First-principles data

* BaCuAgO2 (C2/c): MACE-MPA-0 (machine-learned potential) E_form -1.34 eV per atom
* Ta₁₀ZrV intermetallic (C2/m): vdW-DF3-opt1 mean density of states in a window of roughly ±0.4 eV centred on EF 1.427 states/eV per atom
* MoC (Cmcm), at 12 GPa: PBEsol+DMFT largest paramagnetic-state d-shell local moment at long times 0.083 Bohr magnetons, instantaneous d-shell moment (maximum over sites) 1.716 Bohr magnetons, quasiparticle mass renormalization 1.073
* ZnAg₂GeS₃Te (Cm), on the lattice of Ag2ZnSnS3Te: DFT-PBEsol theoretical bandgap energy 0.00 eV
* MgZn₂O₃ (magnesium zinc oxide) (Cmc2₁): DSH theoretical direct gap Eg,dir 4.909 eV [experiment: MgZn2O3 (alloy, P63mc): band gap 3.99 eV (film, optical transmission)]
* GaAgGeSe₄ (I4̄), -1.2% uniaxial strain along [100]: evGW0@r2SCAN theoretical direct gap Eg,dir 2.373 eV [experiment: unstrained Ag0.5Ga0.5Ge0.5Se2 (alloy, I-42d): band gap 1.85 eV (optical absorption)]
* Sc₂N (scandium nitride) (P6₃mc): DFT-r2SCAN product of resistivity and electron mean free path along the c direction 20.10 10⁻¹⁶ Ω m²
* VMo3 (P4/mmm): DFT-PBEsol mean density of states in a window of roughly ±0.2 eV centred on EF 0.491 states/eV per atom, average vF 6.877 10⁵ m/s, isotropic shear modulus μ (Hill approximation) 113.9 GPa, E_VRH 298.5 GPa, second-order elastic constant C11 405.9 GPa, second-order elastic constant C12 223.0 GPa